| Formula | Space group | Case | Method | Remark | Result | measured |
|---|---|---|---|---|---|---|
| Cd5Se4Te | R3m, #160 | - | Stillinger-Weber (force field) | without LO-TO splitting | highest zone-center phonon frequency 254 cm⁻¹ | - |
| LiH | R3m, #160 | (0001) in-plane biaxial strain of -4.5%, no out-of-plane cell relaxation | BEEF-vdW | - | calculated smallest direct gap 3.752 eV | - |
| ZnMgSrSi2 | I-4m2, #119 | - | r2SCAN meta-GGA | - | formation energy -0.36 eV per atom | - |
| BeLiP | R-3m, #166 | - | r2SCAN meta-GGA | - | mean lattice thermal conductivity at 300 K 15.24 W/(m K); lattice thermal conductivity across the c axis at 300 K 18.38 W/(m K); lattice thermal conductivity along the c axis at 300 K 8.954 W/(m K); mean lattice thermal conductivity at 300 K with a single isotope of each element 15.48 W/(m K) | - |
| NbMg3N3 | Cmcm, #63 | - | PET-OMat-S (machine-learned potential) | - | elastic Debye temperature 511.0 K | - |
| PtNi3Fe2 | P4/mmm, #123 | - | MS-PBEl | - | density of states within about 0.2 eV of the Fermi level 0.910 states/eV per atom; spin polarisation near the Fermi level -55.64 %; largest spin moment on one atom 2.846 μB | - |
| AlAgSe2 | P-4m2, #115 | - | DFT (PBEsol) | without LO-TO splitting | highest zone-center phonon frequency 385 cm⁻¹ | - |
| Al2Au2Y | I4/mmm, #139 | - | optB88-vdW | - | volume 20.2 Å³ per atom | - |
| ScHfMo4 | F-43m | - | TM | - | volume 17.9 Å³ per atom | - |
| Ti4Fe | I4/m | - | r2SCAN+rVV10 | - | density of states within about 0.2 eV of the Fermi level 1.202 states/eV per atom | - |
| Cu2CoSnS4 | I-42m | - | r2SCAN meta-GGA | not the ground state | volume 19.4 Å³ per atom | volume = 19.63 Å³/atom (diffraction) |
| AlB2-type TaB2 | - | (10-10) in-plane biaxial strain of -1.2% | HSE06 hybrid DFT | - | density of states within about 0.2 eV of the Fermi level 0.269 states/eV per atom; mean Fermi velocity 10.61 10⁵ m/s; energy relative to the unstrained cell 5.776 meV/atom; mean in-plane stress, positive in tension -8.820 GPa | - |
| In6P3Sb2As | C2/m, #12 | - | PET-OMat-S (machine-learned potential) | - | volume 24.2 Å³ per atom | - |
| Ag | - | [111] axis strained uniaxially by -0.8% | DFT (PBEsol) | - | volume 16.6 Å³ per atom | unstrained Ag (Fm-3m): volume = 17.06 Å³/atom (diffraction) |
| BAl4AsSb4 | R3m, #160 | - | HSE06 hybrid DFT | - | calculated band gap 0.00 eV | - |
| Cu3La2Si | Pmm2, #25 | - | SevenNet-l3i5 (machine-learned potential) | without LO-TO splitting | highest zone-center phonon frequency 261 cm⁻¹ | - |
| PtCaSiGe2 | I4mm, #107 | (110) in-plane biaxial strain of +1.2% | SCAN+rVV10 | - | volume 18.7 Å³ per atom | - |
| KRbO2 | C2/c, #15 | - | WC | - | calculated band gap 2.24 eV | - |
| CuAu-I-type PdMn | - | [001] axis strained uniaxially by +3% | r2SCAN+SOC | - | net magnetic moment 0.00 μB per atom | - |
| ThCaF6 | Fm-3m, #225 | - | r2SCAN meta-GGA | - | lattice constant a 8.982 Å; density 3.539 g/cm³; mean distance to the nearest neighbour 2.240 Å | - |
| FeC4O4 | Ibam | - | r2SCAN+rVV10 | - | density 2.252 g/cm³; mean distance to the nearest neighbour 1.215 Å; lattice constant a 6.659 Å; lattice constant b 13.68 Å; lattice constant c 5.433 Å; mean distance from the Fe site to its 4 nearest neighbours 1.791 Å | - |
| Y2La3Mg | P4/mmm, #123 | [110] axis strained uniaxially by +0.75% | MACE-MPA-0 (machine-learned potential) | without LO-TO splitting | highest zone-center phonon frequency 188 cm⁻¹ | - |
| Ba2ReH7 | Cm | - | MS-B86bl | - | calculated smallest direct gap 1.831 eV | - |
| CuIr2Y2 | Immm, #71 | [010] axis strained uniaxially by -4.5% | HLE17 | - | density of states within about 0.2 eV of the Fermi level 0.592 states/eV per atom | - |
| AuV2Ti2 | I4/mmm, #139 | - | MACE-MPA-0 (machine-learned potential) | - | volume 15.5 Å³ per atom | - |
| LiCuInAlTe4 | I-4 | +1% uniaxial strain along [110] | HSEsol | - | calculated smallest direct gap 2.013 eV | - |
| Ni2PtCo5 | I4/mmm, #139 | - | N12 | - | density of states within about 0.4 eV of the Fermi level 1.163 states/eV per atom; spin polarisation near the Fermi level -63.06 %; largest spin moment on one atom 1.723 μB; energy of mixing from Co3Ni and Pt3Ni in the Pm-3m structure -8.114 meV/atom | - |
| SnGe4Se4Te | R3m | - | DFT-LDA | - | elastic constant C33 58.88 GPa; elastic constant C44 39.31 GPa; Poisson's ratio (Hill average) 0.235; longitudinal speed of sound in a polycrystal 3.892 km/s; transverse speed of sound in a polycrystal 2.291 km/s; elastic Debye temperature 265.0 K | - |
| Al5AgCu4 | P4/mmm, #123 | - | PET-OMat-S (machine-learned potential) | - | volume 14.0 Å³ per atom | - |
| Cs2CdSnI6 | Fm-3m | - | PBEsol+D3 | - | formation energy -1.29 eV per atom | - |
| InAl3Sb2As2 | R3m | - | DFT (PBEsol) | - | volume 27.3 Å³ per atom | - |
| CuSc2O | R3m | - | LDA+U | - | density of states within about 0.2 eV of the Fermi level 0.787 states/eV per atom; mean Fermi velocity 2.502 10⁵ m/s | - |